HfSnO4 (space group P21/c), (010) surface, 4.8 Å film / PBEsol / EA 5.41 eV
Ge2N2O(010) surface (space group Cmc21, no. 36), 11.7 Å thick film / HSE06@PBE / EA 4.51 eV
SnGe2N4 (space group Pm, no. 6), point defect Ge_Sn[0] (site 2 of 2), 28 atoms/cell / PBE / mean radial displacement of the defect's first coordination shell (positive outward) -0.162 angstrom / largest host-atom relaxation distance 0.257 angstrom
AgIn(100) surface (space group C2/m, no. 12), 9.6 Å thick film / PBEsol (remark: doubtful: the k-mesh, or the interpolation on it, may be too coarse) / WF 4.18 eV
In3Al2P3As2 (space group Cm, no. 8), point defect Si_P (site 1 of 3), Si doping level: 11.1% / r2SCAN / calculated maximum bandgap in the neighbourhood of the Fermi energy 1.393 eV / calculated electronic gap between occupied and empty levels 0.000 eV
rutile titanium dioxide(100) surface, 11.5 Å thick film / HSEsol / EA 5.20 eV; vs experiment: TiO2 (rutile, P42/mnm): electron affinity = 4 eV (single crystal, vacuum-reduced n-type, derived using Au work function 4.9 eV, Au Schottky barrier height)
Co (space group Fm-3m) / PBE / DOS within ~0.2 eV of EF 1.113 states/eV per atom / ⟨vF⟩ 3.880 10⁵ m/s / near-EF spin polarization -73.46 % / max. atomic spin moment ms 1.717 Bohr magnetons; vs experiment: Co (cubic close-packed (fcc), nanocrystalline, Fm-3m): ordered moment = 1.8 μB (film, 21.6 nm, for Co, 300 K, SQUID magnetometry)
Al5P3As2 (space group R3m), (11-20) surface, 4.0 Å film / PBE / specific surface energy 0.63 J/m2
rock-salt hafnium carbide(001) surface, 13.9 Å thick film / PBEsol / WF 4.14 eV; vs experiment: HfC (Fm-3m): work function = 3.47 eV (298 K)
wurtzite boron phosphide(10-10) surface (space group P63mc, no. 186), 13.9 Å thick film / RPBE / EA 4.30 eV
YSc2AlN4 (space group Cm, no. 8) / revPBE / harmonic mean of the directional hole effective masses 0.485 mₑ
CdHgSeTe (space group P3m1), (11-20) surface, 9.1 Å film / PBE / EA 4.49 eV